compound & space group & system & method & remark & highest optical phonon frequency at Γ [cm^-1] & experimental value \\
\hline
Ca$_{2}$PbSb$_{2}$ & Immm & - & BEEF-vdW & without LO-TO splitting & 173 & - \\
Sc$_{2}$N & P6$_{3}$mc & +3.6% (11$\bar{2}$0) biaxial strain & DFT-r2SCAN & without LO-TO splitting & 451 & - \\
half-Heusler ZrRuTe & - & uniaxial strain ε = +0.8% along [111] & PET-OMat-S (machine-learned potential) & without LO-TO splitting & 203 & - \\
SrSi2-type BaSi$_{2}$ & - & uniaxial strain ε = +1.5% along [001] & vdW-DF3-opt2 & without LO-TO splitting & 353 & BaSi2 (orthorhombic, Pnma): highest zone-centre phonon 486 cm⁻¹ (film, Raman microscopy) \\
GaAl$_{3}$N$_{4}$ & R3m & - & DFT-r2SCAN & without LO-TO splitting & 844 & - \\
CaCdCu4O6 & Pmm2 & -3% biaxial strain in the (100) plane & DFT-r2SCAN & without LO-TO splitting & 620 & - \\
Cd$_{5}$SeTe$_{4}$ & Imm2 & - & DFT-r2SCAN & without LO-TO splitting & 177 & - \\
CsNaIn$_{2}$Br$_{4}$ & P2/m & - & DFT-HSE06 & without LO-TO splitting & 125 & - \\
Ta2TiNb3 & R-3m & - & DFT-HSE06 & without LO-TO splitting & 358 & - \\
LaNiAgGa & R3m & keeping the LaNiCuGa lattice & DFT-PBEsol & without LO-TO splitting & 241 & - \\
cubic Laves phase HfV$_{2}$ & - & - & DFT-PBEsol & without LO-TO splitting & 265 & - \\
Cs$_{2}$TiBr$_{5}$I & I4mm & +1% (110) biaxial strain & DFT-r2SCAN & without LO-TO splitting & 256 & - \\
BaScSiF & P4/nmm & -1.5% biaxial strain in the (100) plane & DFT-r2SCAN & without LO-TO splitting & 322 & - \\
LiRuBi$_{2}$O$_{6}$ & R3 & - & SevenNet-l3i5 (machine-learned potential) & not the ground state; without LO-TO splitting & 576 & - \\
MoVTe$_{4}$ & P$\bar{6}$m2 & uniaxial strain ε = -4.5% along [1$\bar{1}$00] & r²SCAN+rVV10 & without LO-TO splitting & 312 & - \\
InGaBP3 & P63mc & - & DFT-PBEsol & without LO-TO splitting & 677 & - \\
Sr$_{3}$Al$_{2}$As$_{4}$ & C2/c & P = 1.5 GPa & DFT-r2SCAN & without LO-TO splitting & 357 & - \\
Mg3Cu2Sn & P4/mmm & - & PET-OMAD-S (machine-learned potential) & without LO-TO splitting & 266 & - \\
MgCdS$_{2}$ & P3m1 & uniaxial strain ε = -1% along [1$\bar{1}$00] & CHGNet 0.3.0+D3(BJ) (machine-learned potential) & without LO-TO splitting & 277 & - \\
MgZnTe$_{2}$ & I$\bar{4}$2d & - & DFT-HSE06 & without LO-TO splitting & 259 & - \\
Sc$_{6}$InN$_{7}$ & Immm & - & DFT-HSE06 & without LO-TO splitting & 677 & - \\
Li$_{2}$Al$_{2}$SSe$_{3}$ & C2 & - & rVV10+U & without LO-TO splitting & 396 & - \\
Pt$_{5}$Pd$_{3}$ & R$\bar{3}$m & - & DFT-PBEsol & without LO-TO splitting & 234 & - \\
IrNiSi$_{2}$ & Pmm2 & - & DFT-PBEsol & without LO-TO splitting & 396 & - \\
LiY$_{2}$AuO$_{2}$Te$_{2}$ & P$\bar{4}$m2 & uniaxial [100] strain of +2.4%, laterally clamped & DFT-r2SCAN & without LO-TO splitting & 461 & - \\
scheelite SrWO$_{4}$ & - & - & DFT-r2SCAN & without LO-TO splitting & 933 & highest zone-centre phonon 921 cm⁻¹ (room-temperature Raman scattering) \\
MgYIr2Ga2 & P-3m1 & - & DFT-r2SCAN & without LO-TO splitting & 305 & - \\
Nb$_{3}$Mo$_{5}$ & Cmmm & - & DFT-PBEsol & without LO-TO splitting & 264 & - \\
Mg3ZnTe4 & P-43m & +4.5% biaxial strain in the (111) plane & AM05 & without LO-TO splitting & 254 & - \\
Ga5P4Sb & Imm2 & - & DFT-HSE06 & without LO-TO splitting & 384 & - \\
WCr$_{2}$ & Fd$\bar{3}$m & - & DFT-r2SCAN & without LO-TO splitting & 437 & - \\
Sr$_{2}$CaPbTe$_{4}$ & P2/m & - & DFT-r2SCAN & without LO-TO splitting & 174 & - \\